First-principles data

In the lab, K2SiF6 (Fm-3m) shows a refractive index of 1.34 (at 589 nm). Calculations on cubic K$_2$SiF$_6$ (Fm-3m, #225) with HSE06, on the structure from r2SCAN+rVV10, of the electrons alone, at long wavelengths yield a n (HSE06) of 1.366 and a birefringence at the HSE06 level of 0.000.